Crystal & Symmetry & Case & Method & Remark & Result & measured \\
\hline
Al2Te3 (aluminium telluride) & C2/c & - & DFT (r2SCAN) & - & volume 27.9 Å³ per atom & - \\
C12H12S4 & P2_1/c & at 6 GPa & HSE06+D3(BJ) & - & volume 8.1 Å³ per atom & C12H12S4 (P21/c) at ambient pressure: volume = 10.66 Å³/atom (296 K, diffraction) \\
ZrPtS4 & C2/m & - & DFT-LDA & doubtful: it includes the strain energy of another functional's geometry & energy relative to the P2/m order -21.37 meV/atom & - \\
Ag2Au8NbTa & P4/mmm & - & SCAN & - & density of states within about 0.4 eV of the Fermi level 0.435 states/eV per atom & - \\
Zn2CuP2O8 & P-1 & (100) biaxial strain, ε = -1.2% & DFT (r2SCAN) & - & volume 10.9 Å³ per atom & - \\
SnHfZrSe6 & P3m1 & - & r²SCAN+rVV10 & - & formation energy -1.19 eV per atom & - \\
Rb2NiCl5 & I4mm & - & hybrid DFT (HSE06) & - & formation energy -1.47 eV per atom & - \\
wurtzite-stannite Cu2MgSiS4 & - & (100) biaxial strain, ε = -0.75% & hybrid DFT (HSE06) & - & calculated band gap 3.12 eV & unstrained Cu2MgSiS4 (orthorhombic, Pmn21): band gap = 3.2 eV \\
Cr2Hf3C2N3 & R3m & - & hybrid DFT (HSE06) & doubtful: it includes the strain energy of another functional's geometry & formation energy -0.95 eV per atom & - \\
Sc2CuO4 & I4/mmm & - & MACE-MPA-0 (machine-learned potential) & - & bulk modulus 144 GPa & - \\
infinite-layer YNiO2 & P4/mmm & - & DFT (PBEsol) & - & density of states within about 0.2 eV of the Fermi level 0.318 states/eV per atom; mean Fermi velocity 5.003 10⁵ m/s; spin polarisation near the Fermi level -6.90 %; shear modulus (Hill average) 81.08 GPa; Young's modulus (Hill average) 211.9 GPa; elastic constant C11 405.9 GPa & - \\
RuO4 (ruthenium(VIII) oxide) & C2/c & - & evGW0@r²SCAN & - & calculated band gap 5.19 eV & - \\